Simulation summary

- Sc3AlN4 (C2/m), (010) surface, 6.2 Å film: DFT (PBEsol) (remark: doubtful: the cells may differ in a second way, such as a distortion that only some of them made, so their differences needn't come from the stated change) surface energy 2.64 J/m²
- half-Heusler YAuSn (F-43m): DFT (PBEsol) volume 24.3 Å³ per atom [experiment: YAuSn (P63mc): volume = 22.87 Å³/atom (diffraction)]
- Cd3SSeTe (Cm): SevenNet-l3i5 (machine-learned potential) lowest optical phonon at the zone centre (negative if imaginary) 37.63 cm⁻¹
- NbO4Ti (I-4m2), (100) face, film 7.9 angstroms in thickness: DFT (PBE) mean distance to the nearest neighbour 1.892 Å, distance between the film's outermost nuclei 6.250 Å, shortest distance between two atoms 1.806 Å
- SnSTe (F-43m), (001) surface, 5.6 Å film: DFT (PBE) surface energy 0.15 J/m²
- ordered Na0.5Li0.5ScTe2 (P4/mmm), Br substituting for Te (Br_Te) (next to 2 Na and 4 Sc), 6.25% Br doping: DFT (PBE) (remark: doubtful: the average over energy may be far from the value at the Fermi level itself, and can even change the other way) density of states within about 0.4 eV of the Fermi level 0.186 states/eV per atom
- silicon(IV) selenide (Ibam), neutral F interstitial (F_i), periodic cell with 36 atoms: r²SCAN+D3(BJ)-ATM calculated widest gap near the Fermi level 1.701 eV, calculated gap between filled and empty levels 0.000 eV [experiment: undoped SiSe2 (phase not stated): band gap = 2.4 eV]
- B2 AlIr (Pm-3m), (110) face, film 4.2 angstroms in thickness: r2SCAN meta-GGA (remark: doubtful: it includes the strain energy of another functional's geometry) surface energy 2.38 J/m²